MgCo2Mn2O8 [Imm2]
functional: DFT (r2SCAN)
E_f: -1.9 eV/atom

CaGdPd₂As₂ [Pmn2₁]
functional: DFT (r2SCAN)
E_f: -1.2 eV/atom

Ga4TiO8 [C2/m]
functional: r2SCANh
E_f: -2.4 eV/atom

Zr₅N₆ [C2/m]
functional: DFT (PBEsol)
E_f: -1.8 eV/atom

HfTi₂C₂ [R-3m]
functional: DFT (r2SCAN)
E_f: -0.8 eV/atom

Cr₈O₂₁ [P-1]
functional: DFT (r2SCAN)
E_f: -1.8 eV/atom
measured: formation enthalpy -4743.6 kJ/mol (298 K)

CoSc₇Cl₁₂ [R-3]
functional: r2SCAN+rVV10
E_f: -2.1 eV/atom

B2 PdCu [Pm-3m]
functional: DFT (r2SCAN)
E_f: -0.1 eV/atom
measured: formation enthalpy -25.3 kJ/mol

Ti₂Rh₆H [Fm-3m]
functional: DFT (r2SCAN)
E_f: -0.6 eV/atom

ZrWO₄ [I4₁/amd]
functional: DFT (r2SCAN)
E_f: -2.7 eV/atom

Sr₃CaPd [Cm]
functional: DFT (r2SCAN)
E_f: -0.3 eV/atom

Ho₆RuO₁₂ [R-3]
functional: DFT (r2SCAN)
E_f: -3.3 eV/atom

AgAl₃Sb₂Te₂ [P-4m2]
functional: DFT (r2SCAN)
E_f: -0.3 eV/atom

YGa₆ [P4/nbm]
functional: DFT (r2SCAN)
E_f: -0.3 eV/atom

Zn2GeO4 [Pnma]
functional: hybrid DFT (HSE06)
E_f: -1.6 eV/atom

Sr₃Cr₂O₈ [R-3m]
functional: DFT (r2SCAN)
E_f: -2.7 eV/atom